First-principles data

With GGA-PBEsol, we obtain for In<sub>5</sub>BAs<sub>4</sub>Sb<sub>2</sub> in #156 a computed bandgap of 0.00 eV. Calculations on tungsten mononitride (WN) in #186 (-0.8% equibiaxial strain in (0001)) with LDA yield a computed bandgap of 0.00 eV. Calculations on cyclododecasulfur (sulfur) with r2SCANh yield a computed bandgap of 3.02 eV. Measurements on S (Fddd) find a band gap of 2.6 eV (300 K). With v2-sregTM, we obtain for C40 tantalum disilicide (-1.5% equibiaxial strain in (0001)) a computed bandgap of 0.00 eV. As measured, unstrained TaSi2 (P6422) has a band gap of 0 eV (a metal, no gap). Calculations on SnPb<sub>4</sub>S<sub>2</sub>Te<sub>3</sub> in #107 with HSE yield a computed bandgap of 0.33 eV. With r²SCAN, we obtain for CaSnS<sub>2</sub> in #129 (relaxed from the Pmn2_1 phase) a computed bandgap of 0.68 eV. With r2SCAN+rVV10, we obtain for B<sub>3</sub>N<sub>2</sub>As in #155 (under biaxial strain of -2.25% in the (0001) plane, other dimensions fixed) a computed bandgap of 1.16 eV. With HSE, we obtain for tin telluride (SnTe) in #62 (under biaxial strain of +2.4% in the (100) plane, other dimensions fixed) a computed bandgap of 0.95 eV. In the lab, unstrained SnTe (rock salt, Fm-3m) shows a band gap of 0.18 eV. Calculations on Sr<sub>4</sub>In<sub>5</sub>La in #123 with optB88-vdW yield a computed bandgap of 0.00 eV. With LAK, we obtain for RhCu<sub>3</sub>Al<sub>6</sub> in #156 (remark: doubtful: the cell isn't fully relaxed) a computed bandgap of 0.00 eV. Calculations on AgHg<sub>2</sub>GaTe<sub>4</sub> in #121 (-0.75% equibiaxial strain in (001)) with r²SCAN (remark: doubtful: the gap is so narrow that the bands may be crossed or inverted) yield a computed bandgap of 0.14 eV. With SCAN, we obtain for BSiSbN<sub>4</sub> in #146 a computed bandgap of 2.96 eV. With HSE12, we obtain for Fe<sub>6</sub>IrGa in #166 a computed bandgap of 0.00 eV. With TASK, we obtain for sodium diselenide (NaSe) in #64 a computed bandgap of 1.88 eV. With LDA, we obtain for Cs2CoSeSF in Cm (+2% uniaxial strain along [11-20]) a computed bandgap of 0.63 eV. Calculations on Lu<sub>3</sub>FeO<sub>6</sub> in #36 with HSE yield a computed bandgap of 4.09 eV. Calculations on Ti<sub>4</sub>CoZn<sub>3</sub> in #123 with r2SCAN+SOC yield a computed bandgap of 0.00 eV. Calculations on ferroelectric orthorhombic hafnium oxide with OFR2 yield a computed bandgap of 4.45 eV. When HfO2 (amorphous) is measured, the band gap is 5.7 eV (electron energy loss spectroscopy). With GGA-PBEsol, we obtain for FeCo<sub>4</sub>Pd<sub>8</sub> in #12 (pressure: 8 GPa) a computed bandgap of 0.00 eV. Calculations on Zn<sub>3</sub>Hg<sub>2</sub>STe<sub>4</sub> in #160 with HSE yield a computed bandgap of 0.63 eV. Calculations on Ti5Ta in P-62m with HSE yield a computed bandgap of 0.00 eV. Calculations on Ag2BiGaS4 in I-42m with evGW0@r2SCAN yield a computed bandgap of 1.40 eV. Calculations on NbV<sub>2</sub>CrN<sub>4</sub> in #65 with PBEsol+DMFT yield a computed bandgap of 0.00 eV. Calculations on CuSnO<sub>2</sub> in #12 (-1.5% equibiaxial strain in (010)) with HSE12 yield a computed bandgap of 2.56 eV.